Calculations on TlGaCl5 in No. 2 with r2SCAN+rVV10 yield a mean atoms-in-molecules (AIM) basin volume for Tl of 25.8 Å3, a mean atoms-in-molecules (AIM) basin volume for Ga of 10.9 Å3 and a mean atoms-in-molecules (AIM) basin volume for Cl of 32.1 Å3.

Calculations on LaPdGa6 in No. 123 with r2SCAN yield a formation energy per atom of -0.6 eV atom⁻¹.

Calculations on fluorite-type PtGa2 in No. 225 with r2SCAN yield a Fermi-level DOS including spin-orbit effects of 0.36 per eV per atom.

Calculations on CaYIr2Ge4 in No. 71 with r2SCAN yield a formation energy per atom of -0.7 eV atom⁻¹.

Calculations on MgPd5 in No. 65 with r2SCAN yield a Pd 4d PDOS at EF (states/eV/Pd atom) of 1.10.

Calculations on La2RhCu3Sb4 in No. 115 with r2SCAN yield a CIE L* of 77, a redness (a*) of 1, a b* (CIELAB color) of 3 and a C* value in CIELAB color space of 3.

Calculations on recoil-free γ-ray resonance absorption by iridium-193 in LaIrSi in No. 129 with r2SCAN yield an isomer shift at Ir nuclei with respect to a metallic Ir absorber of 0.02 mm/s.

Calculations on Na3Sr(CO3)(PO4) in No. 4 with r2SCAN yield an effective mass of electrons along the crystallographic b axis of 0.56 m_e, an electron effective mass along [100] of 0.58 m_e and an effective mass of electrons along the ab-plane normal of 0.59 m_e.

With r2SCAN, we obtain for Nb2Co5GaB2 in P4/mbm a Ga quadrupolar coupling constant CQ (absolute value) of 13.3 MHz, a highest nuclear quadrupole resonance frequency of gallium of 6.63 MHz, a boron electric field gradient (Vzz) of 0.04 ×10²¹ V/m², an EFG asymmetry parameter η at the B site of 0.77, a B quadrupolar coupling constant CQ (absolute value) of 0.040 MHz and a highest nuclear quadrupole resonance frequency of boron of 0.022 MHz.

With r2SCAN, we obtain for Ti4VAu3 in No. 123 a vanadium electric field gradient (Vzz) of 5.85 ×10²¹ V/m², an EFG asymmetry parameter η at the V site of 0.00, a V quadrupolar coupling constant CQ (absolute value) of 7.35 MHz and a highest nuclear quadrupole resonance frequency of vanadium of 1.57 MHz.

With r2SCAN, we obtain for Y2NiPt4Al3 in No. 115 an ε2 at 3 eV excluding the intraband (Drude) term of 7.5 and an ε2 at 5 eV excluding the intraband (Drude) term of 7.7.

With r2SCAN, we obtain for recoil-free γ-ray resonance absorption by tin-119 in Sc5Sn3As in No. 193 a chemical isomer shift of tin relative to SnO2 or CaSnO3 of 1.83 mm/s, a quadrupole splitting (QS) at the Sn site of -1.02 mm/s, a tin electric field gradient (Vzz) of 12.0 ×10²¹ V/m² and an EFG asymmetry parameter η at the Sn site of 0.41.

With r2SCAN+U, we obtain for Li2FeV(P2O7)2 in No. 1 an electron effective mass at 2° from the a axis of 18 m_e.

Calculations on β-anhydrous magnesium sulfate with r2SCAN yield an a-axis hole mass mh,a of 1.6 m_e, a hole eff. mass (c direction) of 2.3 m_e and a b-axis hole effective mass of 17 m_e.

Calculations on Na2BaCuV2O8 in C2/c with r2SCAN yield an atomic volume of 13 A^3/atom. As measured, it has a volume of 13.44 Å³/atom (diffraction).

With r2SCAN, we obtain for Ca2RuCu3Ge4 in No. 115 a real part of the dielectric function at 633 nm of -7.5 and an imaginary relative permittivity (2nk) at 633 nm of 12.